Q: What does a Pourbaix diagram (r2SCAN+U, with tabulated energies of ions and oxides) give for MnCuTeO6 (Pnn2) (pH: 7)?
A: The share of its atoms other than O and H that dissolve or leave as gas at pH 7 and 1.23 V is 0.0 % and the volume of the solids with oxygen that it turns into at pH 7 and 1.23 V, over its own is 0.0.

Task: estimate the hybrid DFT (HSE06) result for AlLiSi2O6 (I-42d).
Answer: computed band gap 7.42 eV

Task: estimate the DFT (r2SCAN) result for Sc5GeSi2 (Cmcm).
Answer: density 3.71 g/cm³, energy above competing phases 0 meV/atom, cohesive energy 5.02 eV/atom and states at Fermi level 0.57 per eV per atom

Task: estimate the DFT (r2SCAN) result for MnZr5Sb3 (P-62m).
Answer: net moment 0.00 μB/atom

Q: What does DFT (r2SCAN) give for NbRb2F6 (P-3m1)?
A: The bulk modulus is 30 GPa.

Q: What does DFT (r2SCAN) give for AlRhTi (Pnma)?
A: The net moment is 0.14 μB/atom.

Task: estimate the DFT (r2SCAN) result for GaCo4Mn2P (I4_1/amd).
Answer: density 8.36 g/cm³, energy above competing phases 12 meV/atom, cohesive energy 4.29 eV/atom and states at Fermi level 0.30 per eV per atom

Q: What does hybrid DFT (HSE06) give for Th7Sb4Te8 (Pm)?
A: The computed band gap is 0.00 eV.

Task: estimate the hybrid DFT (HSE06) result for NaLaS4 (C2).
Answer: computed least direct gap 2.65 eV

Task: estimate the r2SCAN+U result for Sn2FeMgO6 (P1).
Answer: density 5.97 g/cm³ and energy above competing phases 19 meV/atom

Q: What does DFT (r2SCAN) give for Ti4CaO9 (I-4)?
A: The net moment is 0.00 μB/atom.

Q: What does DFT (r2SCAN) give for KPtP (P213)?
A: The density is 6.54 g/cm³, the cohesive energy is 4.06 eV/atom and the states at Fermi level is 0.19 per eV per atom.

Task: estimate the hybrid DFT (HSE06) result for BaAgP (P63/mmc).
Answer: computed least direct gap 1.10 eV

Q: What does DFT (r2SCAN) give for BiAgTe2 (R-3m)?
A: The density is 7.99 g/cm³ and the energy above competing phases is 22 meV/atom.
As measured, BiAgTe2 (phase not stated) has a density of 8.14 g/cm³ (X-ray density).

Q: What does r2SCANh give for Sn5Ca6Si7O30 (P-1)?
A: The net moment is 0.00 μB/atom.

Task: estimate the DFT (r2SCAN) result for BeB2ON2 (Cmc21).
Answer: net moment 0.00 μB/atom

Q: What does r2SCAN+U give for Cr5Cs12O16F7 (R3)?
A: The density is 4.01 g/cm³ and the energy above competing phases is 51 meV/atom.

Q: What does DFT (r2SCAN) give for Mo7V3Al2O18 (P1) (remark: the magnetic order is undecided)?
A: The net moment is 0.17 μB/atom.

Task: estimate the r2SCAN+rVV10 result for AgK2As (Cmcm).
Answer: bulk modulus 25 GPa

Q: What does r2SCAN+rVV10 give for HgBaGeS4 (Ama2)?
A: The computed band gap is 2.27 eV.

Task: estimate the PBE force theorem result for Fe2Mn2O5 (C2/m) (transition: Curie).
Answer: Curie-Weiss temperature by the force theorem -1761 K

Q: What does DFT (r2SCAN) give for TlHg2Ca (Fm-3m)?
A: The density is 10.44 g/cm³, the energy above competing phases is 26 meV/atom and the states at Fermi level is 0.49 per eV per atom.

Q: What does DFT (r2SCAN) give for Pb8K4Cs3 (R-3m)?
A: The net moment is 0.05 μB/atom.

Q: What does DFT-PBE give for PdSbTe (P213)?
A: The net moment is 0.00 μB/atom.

Q: What does DFT-PBE give for AlIr2Y6 (Immm)?
A: The density is 6.75 g/cm³, the energy above competing phases is 20 meV/atom, the cohesive energy is 5.39 eV/atom and the states at Fermi level is 0.82 per eV per atom.

Q: What does hybrid DFT (HSE06) give for SrBaP2Se6 (P2_1)?
A: The computed least direct gap is 3.20 eV.

Task: estimate the DFT (r2SCAN) result for V2O4H (Pm).
Answer: volume 8.9 Å³/atom

Task: estimate the DFT-PBEsol result for C15 Rh2Sr.
Answer: density 8.80 g/cm³ and states at Fermi level 1.41 per eV per atom
Experimentally, it has a density of 8.605 g/cm³ (Cu2Mg type (C15)).

Task: estimate the hybrid DFT (HSE06) result for BeMgSe2 (I-42d).
Answer: energy of formation -1.13 eV/atom

Task: estimate the RPBE result for CsMnTe2 (I-4m2) (compare: mixture).
Answer: volume in RPBE 40.87 Å³ per atom, formation energy in RPBE -0.518 eV per atom and largest moment on an atom in RPBE 3.99 μB

Task: estimate the r2SCAN+rVV10 result for CsIF (R-3m).
Answer: net moment 0.00 μB/atom

Q: What does hybrid DFT (HSE06) give for Rb2HgGeTe4 (I-42m)?
A: The computed least direct gap is 1.33 eV.